DFT-LDA predicts that TaNbCN (space group Pmma) (remark: doubtful: it includes the strain energy of another functional's geometry) has an E_f of -1.18 eV per atom.
DFT (PBEsol) gives TlSe3Cl (space group R3m) (remark: doubtful) an average high-frequency dielectric constant of 7.407 and an orientationally averaged refractive index in the long-wavelength limit of 2.721.
PET-OMAD-S (machine-learned potential) gives Nb4Se3S (space group P-6m2) an E_f of -0.79 eV per atom.
r2SCAN+SOC gives WPt5 (space group P-62m) (at p = 4.5 GPa) a mean density of states in a window of roughly ±0.2 eV centred on EF of 0.981 states/eV per atom.
DFT (r2SCAN) gives Na2POF5 (space group Imm2) a CBM effective mass of 0.61 m_e.
PBEsol+DMFT gives Sr2AgCuS4 (space group C2/m) a calculated band-gap energy of 0.00 eV.
DFT (r2SCAN) predicts that Cd5Se4Te (space group R-3m) has a lowest Γ-point phonon frequency excluding acoustic modes (imaginary reported as negative) of 30.71 1/cm.
PET-MAD-S 1.6 (machine-learned potential) predicts that W3Al2Si4 (space group C2) has an E_f of -0.30 eV per atom.
DFT-LDA predicts that Pb5Si2C (space group Cmm2) has a mean density of states in a window of roughly ±0.2 eV centred on EF of 0.476 states/eV per atom.
LAK gives RuCo2Ag (space group P3m1) (at p = 6 GPa) a magnetic moment per atom of 1.25 Bohr magnetons per atom.
DFT (r2SCAN) gives HfTiMoNi (space group P4mm) a mean density of states in a window of roughly ±0.2 eV centred on EF of 0.823 states/eV per atom and an average Fermi velocity of 3.542 10⁵ m/s.
SCAN+rVV10 gives MgTe (space group P42/mnm) (at 0.5 GPa) a V/N of 34.2 A^3/atom. In the lab, MgTe (P63mc) at ambient pressure shows a volume of 33.00 Å³/atom (diffraction).
PET-OMAD-S (machine-learned potential) predicts that In2Ga4Sb5P (space group Cm) has a V/N of 28.8 A^3/atom.
HSEsol+SOC gives Cs3KCu3Ag (space group Pmm2) (remark: doubtful: it relaxed to a cell whose proportions differ from the given one's by over 8%) a V/N of 38.1 A^3/atom.
DFT (r2SCAN) gives Lu2C3N6 (space group R32) a V/N of 15.2 A^3/atom. Experiment gives it a volume of 15.16 Å³/atom (293 K, diffraction).
PET-OMAD-S (machine-learned potential) predicts that Cd2Hg2SeTe3 (space group R3m) has a lowest Γ-point phonon frequency excluding acoustic modes (imaginary reported as negative) of 16.38 1/cm.
r2SCAN+rVV10 predicts that Hf3ZrCN2 (space group I4mm) has an E_f of -1.48 eV per atom.
AM05+U+SOC predicts that MgCd2HgS4 (space group Pm) has a calculated Eg^dir of 1.096 eV.
DFT (r2SCAN) predicts that Ga3Al2Sb5 (space group I-4m2) (remark: without LO-TO splitting) has a maximum zone-center phonon frequency (no LO-TO splitting) of 337 1/cm.
hybrid DFT (HSE06) predicts that Ti2CrN (space group R-3m) has a magnetic moment per atom of 1.06 Bohr magnetons per atom.
PET-OMat-S+D3(BJ) (machine-learned potential) gives MgHg2ZnTe4 (space group P3m1) (remark: without LO-TO splitting) a maximum zone-center phonon frequency (no LO-TO splitting) of 267 1/cm.
PET-OMAD-S (machine-learned potential) gives Ga3AlP2Sb2 (space group R3m) (remark: without LO-TO splitting) a maximum zone-center phonon frequency (no LO-TO splitting) of 413 1/cm.
MACE-MPA-0 (machine-learned potential) predicts that MoNi2 (space group C2/c) has a bulk modulus K of 238 GPa.
DFT (PBEsol) predicts that InAl3P4 (space group P3m1) (shear strain of +6.75% between the [0001] and [1-100] directions) (remark: without LO-TO splitting) has a maximum zone-center phonon frequency (no LO-TO splitting) of 449 1/cm.
PBEsol+U gives BaNiF6 (space group R-3) a CBM effective mass of 2.89 m_e.
DFT (PBEsol) predicts that Zr2TiPt3GeSi2 (space group Imm2) has a V/N of 18.2 A^3/atom.
HISS gives Pt2Co3 (space group R-3m) (keeping the Pt2Cu3 lattice) a magnetic moment per atom of 1.34 Bohr magnetons per atom.
hybrid DFT (HSE06) predicts that NaLiRaSnSe4 (space group I-4) (+1.2% [001] uniaxial strain) has a calculated band-gap energy of 2.91 eV.
SevenNet-0 (machine-learned potential) gives CsCu2BiCl6 (space group R-3) a V/N of 34.0 A^3/atom.
mBJ gives MgHgO2 (space group Pmmn) a CBM effective mass of 0.26 m_e.
MACE-MPA-0 (machine-learned potential) gives Pb6S3Se2Te (space group P3m1) (remark: without LO-TO splitting) a maximum zone-center phonon frequency (no LO-TO splitting) of 236 1/cm.
DFT (r2SCAN) predicts that Y2In2GaN5 (space group R-3m) (-2.25% biaxial strain in the (10-10) plane, other dimensions held) has an energy relative to the unstrained structure of 18.20 meV per atom and an average of the two in-plane principal stresses (tension taken as positive) of -10.76 GPa.